demicheleite-(I) (bismuth thioiodide) [Pnma]
functional: r2SCANh
calculated E<sub>g</sub>: 2.69 eV
measured: band gap 1.5 eV (powder, room-temperature diffuse reflectance)

EuMg<sub>2</sub>Sb<sub>2</sub> [P-3m1]
functional: r2SCANh
calculated E<sub>g</sub>: 1.04 eV

scheelite-type strontium molybdate(VI), r2SCAN-optimized structure
functional: QSGW
calculated E<sub>g</sub>: 7.34 eV

cubic nickel disulphide, r2SCAN-optimized structure
functional: CAM-B3LYP
calculated E<sub>g</sub>: 5.14 eV
measured: band gap 0.27 eV (vaesite, 300 K, approximate value)

CdSb (cadmium monoantimonide) [Pbca]
functional: HSEsol
calculated E<sub>g</sub>: 0.50 eV
measured: band gap 0.45 eV (298 K)

In<sub>2</sub>Te<sub>3</sub> (indium sesquitelluride) [Imm2], after r2SCAN+rVV10 structural relaxation
functional: TASK
calculated E<sub>g</sub>: 1.14 eV
measured: In2Te3 (sphalerite, high-temperature, F-43m): band gap 1.0 eV (298 K, approximate)

spinel Yb<sub>2</sub>CdS<sub>4</sub>
functional: GGA-PBE
calculated E<sub>g</sub>: 0.00 eV
measured: band gap 2.5 eV (spinel)

K<sub>2</sub>Au<sub>2</sub>SnS<sub>4</sub> [P-1]
functional: r2SCAN+rVV10
calculated E<sub>g</sub>: 2.01 eV
measured: band gap 2.75 eV (triclinic)

cyanospinel dipotassium tetracyanozincate
functional: revTPSS
calculated E<sub>g</sub>: 6.35 eV

B1 potassium bromide, after r2SCAN+rVV10 structural relaxation
functional: HISS
calculated E<sub>g</sub>: 6.22 eV
measured: band gap 7.5 eV (NaCl structure, approximate value)

Pb7O4(BO3)Br3 [C2/c]
functional: PBE0
calculated E<sub>g</sub>: 3.62 eV

Na<sub>2</sub>SiO<sub>3</sub> (disodium metasilicate) [Cmc2<sub>1</sub>]
functional: optB88-vdW
calculated E<sub>g</sub>: 3.99 eV

CdI2-type titanium(IV) telluride
functional: r2SCAN+rVV10, corrected for spin-orbit coupling
calculated E<sub>g</sub>: 0.00 eV
measured: band gap 0 eV (metallic, no gap)

Sr-åkermanite (distrontium magnesium disilicate), r2SCAN-optimized structure
functional: CAM-B3LYP
calculated E<sub>g</sub>: 9.50 eV
measured: optical gap 7.0 eV (roughly, between 10 K and room temperature, from the excitation spectra of Eu²⁺)

spinel cadmium thiochromite [Fd-3m], r2SCAN-optimized structure
functional: PBEsol with its own U and V
calculated E<sub>g</sub>: 0.99 eV
measured: optical gap 1.57 eV (spinel, absorption edge)

AuTeI [P21/c], on the r2SCAN+rVV10 structure
functional: CAM-B3LYP
calculated E<sub>g</sub>: 3.54 eV
measured: optical gap 0.9 eV (approximate value, spectral reflectance)

Na2MoO4 [Fd-3m]
functional: vdW-DF3-opt2
calculated E<sub>g</sub>: 4.36 eV
measured: optical gap 4.57 eV (absorption edge from [F(R)hv]^2 plot, UV-Vis diffuse reflectance)

α-lithium zinc orthophosphate
functional: r2SCAN0
calculated E<sub>g</sub>: 7.49 eV

Th2S3 [Pnma]
functional: rVV10
calculated E<sub>g</sub>: 0.00 eV

monoclinic NiP2 [C2/c], on the r2SCAN structure
functional: an optimally tuned hybrid
calculated E<sub>g</sub>: 0.75 eV
measured: optical gap 0.73 eV (300 K, direct)

EuCdGeSe<sub>4</sub> [Ama2]
functional: B3LYP
calculated E<sub>g</sub>: 2.17 eV
measured: band gap 2.25 eV

Yb-211 (BaYb<sub>2</sub>CuO<sub>5</sub>)
functional: GGA-PBE
calculated E<sub>g</sub>: 0.00 eV

kesterite CZGeS [I-4]
functional: GGA-PBEsol
calculated E<sub>g</sub>: 0.63 eV
measured: band gap 2.25 eV (single crystal, spectroscopic ellipsometry at room temperature)

AuCl<sub>3</sub> (auric chloride) [P2<sub>1</sub>/c]
functional: HSE06, corrected for spin-orbit coupling
calculated E<sub>g</sub>: 2.78 eV